First-principles data

At the r2SCAN level, MoFe2GaN (P4/mmm) (remark: metallic, and in good metals electrons carry most of the heat) shows a ratio of bulk modulus to shear modulus of 1.93, a longitudinal acoustic velocity of 6.64 km s⁻¹, a S-wave velocity V_S of 3.67 km s⁻¹, an average speed of sound of 4.09 km s⁻¹, a Debye temperature θ_D of 534 K and a minimum lattice thermal conductivity κ_min of 1.5 W/mK.
According to r2SCAN, CsPaUO₆ (Imma, orthorhombic) has a Cs 5p orbital occupancy per atom of 6.0, a DOS-weighted average of E − E_VBM over occupied Cs 5p states of -6.81 eV, a Pa 6d orbital occupancy per atom of 1.5, a DOS-weighted average of E − E_VBM over occupied Pa 6d states of -2.78 eV, a Pa 5f orbital occupancy per atom of 1.5 and a DOS-weighted average of E − E_VBM over occupied Pa 5f states of -1.53 eV.
At the r2SCAN level, NbGaSi (Cmcm, orthorhombic) shows an average atomic basin volume of niobium from Bader analysis of 14.6 Å3, an average atomic basin volume of gallium from Bader analysis of 15.5 Å3 and an average atomic basin volume of silicon from Bader analysis of 16.0 Å3.
According to r2SCAN, NiAgZn₂ (R3̄m, rhombohedral) has a cell volume per atom of 14 Å³/atom.
According to r2SCAN, LaCuZr₂N₄ (Cmcm, orthorhombic) has a V_zz(La) of 9.50 ×10²¹ V/m², a quadrupole asymmetry parameter for lanthanum of 0.84, a magnitude of C_Q(La) of 47.3 MHz, a highest zero-field quadrupole resonance frequency of the La nuclei of 9.37 MHz, a V_zz(Cu) of 0.26 ×10²¹ V/m² and a quadrupole asymmetry parameter for copper of 0.10.
According to r2SCAN+rVV10, C₁₄H₂₄Cu₂O₁₈ (P1̄, triclinic) has a C24 of 1.5 GPa, a C25 of -1.1 GPa, a C26 of -2.7 GPa, a C34 of -0.4 GPa, a C35 of 1.4 GPa and a C36 of 1.1 GPa.
At the r2SCAN level, Zn2As2O7 (C2/m) shows a Zn 3d orbital occupancy per atom of 9.9, a DOS-weighted average of E − E_VBM over occupied Zn 3d states of -4.06 eV, an As 4s orbital occupancy per atom of 0.5, a DOS-weighted average of E − E_VBM over occupied As 4s states of -9.19 eV, an As 4p orbital occupancy per atom of 1.2 and a DOS-weighted average of E − E_VBM over occupied As 4p states of -5.34 eV.
At the r2SCAN level, LaCeSbO2 (I4mm) shows a magnetic moment of 0.0 μB/atom.
According to r2SCAN, Ba₂Zn₃Sn₅ (Ibam, orthorhombic) has a Ba 5d partial density of states at the Fermi level per eV per Ba atom of 0.20, a Zn 3d partial density of states at the Fermi level per eV per Zn atom of 0.008, a Sn 5s partial density of states at the Fermi level per eV per Sn atom of 0.060 and a Sn 5p partial density of states at the Fermi level per eV per Sn atom of 0.32.
According to r2SCAN, Hf₄GaC₂Te (P6̄m2, hexagonal) has a V_zz(Ga) of -17.5 ×10²¹ V/m², a quadrupole asymmetry parameter for gallium of 0.00, a magnitude of C_Q(Ga) of 72.5 MHz, a highest zero-field quadrupole resonance frequency of the Ga nuclei of 36.3 MHz, a V_zz(C) of 0.16 ×10²¹ V/m² and a quadrupole asymmetry parameter for carbon of 0.00.
According to r2SCAN, Sc3ZnO (Cmcm) has a V_zz(Zn) of 5.85 ×10²¹ V/m², a quadrupole asymmetry parameter for zinc of 0.31, a magnitude of C_Q(Zn) of 17.3 MHz, a highest zero-field quadrupole resonance frequency of the Zn nuclei of 5.09 MHz, a V_zz(O) of 1.02 ×10²¹ V/m² and a quadrupole asymmetry parameter for oxygen of 0.16.
When LaNiIn4 (Cmcm) is measured, the volume is 22.78 Å³/atom (diffraction). According to r2SCAN, LaNiIn₄ (Pmma, orthorhombic) has a cell volume per atom of 23 Å³/atom.
At the r2SCAN+rVV10 level, C₁₆H₁₃BrO₂ (P2₁, monoclinic) shows a V_zz(Br) of 76.5 ×10²¹ V/m², a quadrupole asymmetry parameter for bromine of 0.17, a magnitude of C_Q(Br) of 571 MHz and a highest zero-field quadrupole resonance frequency of the Br nuclei of 287 MHz.
At the r2SCAN+rVV10 level, In3GaTe4 (I-42m) shows a V_zz(Ga) of 0.26 ×10²¹ V/m², a quadrupole asymmetry parameter for gallium of 0.00, a magnitude of C_Q(Ga) of 1.06 MHz, a highest zero-field quadrupole resonance frequency of the Ga nuclei of 0.529 MHz, a V_zz(Te) of -25.3 ×10²¹ V/m² and a quadrupole asymmetry parameter for tellurium of 0.56.
According to r2SCAN+rVV10, CrSbTe4 (C2/m) (remark: metallic, and in good metals electrons carry most of the heat) has a ratio of bulk modulus to shear modulus of 3.25, a longitudinal acoustic velocity of 2.93 km s⁻¹, a S-wave velocity V_S of 1.37 km s⁻¹, an average speed of sound of 1.54 km s⁻¹, a Debye temperature θ_D of 149 K and a minimum lattice thermal conductivity κ_min of 0.33 W/mK.
According to r2SCAN, CdSeO₃ (P2₁/c, monoclinic) has an average net Bader charge per Cd atom of 1.42 e, an average net Bader charge per Se atom of 2.03 e and an average net Bader charge per O atom of -1.15 e.
According to r2SCAN, Ag₆ZnGa (P1̄, triclinic) has an unscreened Drude plasma energy of 6.97 eV, a minimum unscreened ħω_p over polarizations of 6.09 eV, a lowest plasmon energy of 7.40 eV, a LSPR quality factor −ε′/ε″ (λ = 633 nm) of 2.0, a solar absorptance α_s (opaque) of 19 % and a light transmittance τ_v of a 10 nm layer of 37 %.
According to r2SCAN, Ti₈NbMo₂ (C2/m, monoclinic) has a G-modulus of 29.3 GPa, an elastic modulus of 81.4 GPa, a negative ratio of transverse to axial strain of 0.39, a mass density of 5.97 g/cc, a bulk modulus of 123 GPa and a universal anisotropy factor A_U of 0.16.
At the r2SCAN+rVV10 level, TlIrBr₆ (C2/m, monoclinic) shows a cell volume per atom of 33 Å³/atom.
According to HSE06, LaAsO₃ (P2₁/c, monoclinic) has a theoretical band gap of 4.9 eV.
According to r2SCAN+rVV10 shifted to the HSE06 gap, Be₂(AsO₄)(OH)·2H₂O (P2₁/c, monoclinic) has a n_∞ of 1.54, an ion-clamped dielectric constant of 2.37, a n at 589 nm of 1.55, a birefringence in the long-wavelength limit of 0.029, a birefringence (λ = 589 nm) of 0.030 and an Abbe coefficient of 73.
According to r2SCAN+rVV10, La₄BiSe₃ (I4/mmm, tetragonal) has an ε_1 at 633 nm of 3.6 and an imaginary part of the dielectric function at 633 nm of 3.8.
According to r2SCAN, Pd4Sn3 (I4/mmm) has a Fermi-level density of states of 0.34 per eV per atom.
According to GW (G₀W₀@HSE06), Cu2ZnSnTeSe3 (Cm) has a QP weight at the VBM of 0.73 and a quasi-particle pole strength at the conduction band bottom of 0.76.
According to r2SCAN, BaCoAl4 (Pmma) has an imaginary part of the interband dielectric function at 0.5 eV of 32, an imaginary part of the interband dielectric function at 0.75 eV of 24, an imaginary part of the interband dielectric function at 1 eV of 23, an imaginary part of the interband dielectric function at 1.25 eV of 23, an imaginary part of the interband dielectric function at 1.5 eV of 20 and an imaginary part of the interband dielectric function at 2 eV of 20.
According to r2SCAN, Ba₂RhSbO₆ (Fm3̄m, cubic) has an average atomic basin volume of barium from Bader analysis of 20.9 Å3, an average atomic basin volume of rhodium from Bader analysis of 11.8 Å3, an average atomic basin volume of antimony from Bader analysis of 8.6 Å3 and an average atomic basin volume of oxygen from Bader analysis of 12.0 Å3.
At the r2SCAN + SOC level, KLaTiS4 (P21/m) shows a valence-band spin-splitting energy of 0.00 meV, a valence-band spin-splitting coefficient α of 0.00 eV Å, a conduction-band spin splitting of 0.00 meV and a CB spin-splitting coefficient α of 0.00 eV Å.
At the r2SCAN level, Y₂Zn₂Al (Cmmm, orthorhombic) shows an absorption cross section per unit volume of a small sphere in water from 400 to 700 nm of 19 μm²/μm³ and an absorption cross section per unit volume of a small sphere in water from 700 to 1350 nm of 7.2 μm²/μm³.
According to r2SCAN+U shifted to the HSE06 gap, RbTl2UBr6 (R3) has an E_onset (direct absorption, α = 1/μm) of 3.09 eV, a theoretical absorption edge offset above E_g of 0.03 eV, an E_onset (direct absorption, α = 10/μm) of 3.54 eV, an α at 589 nm (direct transitions only) of 0.00 per μm and a photovoltaic efficiency limit of a 0.5 μm film from direct optical transitions of 3.4 %.
According to HSE06, K₃La₃SnS₈ (R3̄m, rhombohedral) has a theoretical band gap of 1.8 eV.
At the r2SCAN+U+rVV10 level, Mg₅VCl₁₂ (C2/m, monoclinic) shows a cell volume per atom of 22 Å³/atom.
According to r2SCAN, V₃W₃Al₂ (R32, rhombohedral) has a plasma frequency ω_p of 2.46 eV, an RMS Fermi velocity of 2.06 ×10⁵ m/s, a ρ_0 × λ of 18.2 ×10⁻¹⁶ Ω m², a lowest plasma frequency ω_p of 2.43 eV, a maximum plasma frequency of 2.51 eV and a resistivity–mean free path product along the best axis of 17.0 ×10⁻¹⁶ Ω m².